{"formula": "Ca5CuPb3", "sg": "P63/mcm", "case": "wavelength: 555, thickness: 200", "xc": "PBEsol, for the best-conducting or the mean polarisation", "remark": "above a zero of ε1 at 0.82 eV that is too damped to count", "lowest plasmon resonance energy (max-conductivity or avg. polarization) [eV]": 10.81}
{"formula": "orthorhombic Bi5IO7", "xc": "hybrid DFT (HSE06)", "calculated minimum direct band gap [eV]": 3.83}
{"formula": "InTi4N3", "sg": "P63/mmc", "xc": "Meep, on r2SCAN", "wire-grid extinction ratio (ER) at λ = 365 nm [dB]": 17.6, "wire-grid transmittance T at λ = 365 nm [%]": 63}
{"formula": "Cu2FeGeS4", "sg": "Pmn21", "experimental value": "Cu2FeGeS4 (I-42m): ordered moment = 3.5 μB (for Fe, 4.2 K, powder neutron diffraction)", "xc": "DFT (r2SCAN)", "maximum local magnetic moment [Bohr magnetons]": 3.21, "μ_0M_s [T]": 0.00, "min(E_non-FM) − EFM [meV per magnetic atom]": -8}
{"formula": "Ge2Te3", "sg": "P-1", "xc": "r2SCAN+rVV10", "volume per atom [Å³ per atom]": 35}
{"formula": "Ca4InRh", "sg": "P-1", "case": "(1-10) face", "xc": "DFT (r2SCAN)", "specific surface energy [J/m^2]": 0.6}
{"formula": "GeHfV", "sg": "I4/mmm", "xc": "DFT (r2SCAN)", "calculated bandgap energy [eV]": 0.0}
{"formula": "Zr3Co2In3", "sg": "P-62m", "case": "(10-10) surface", "xc": "DFT (r2SCAN)", "vacuum work function [eV]": 4.1}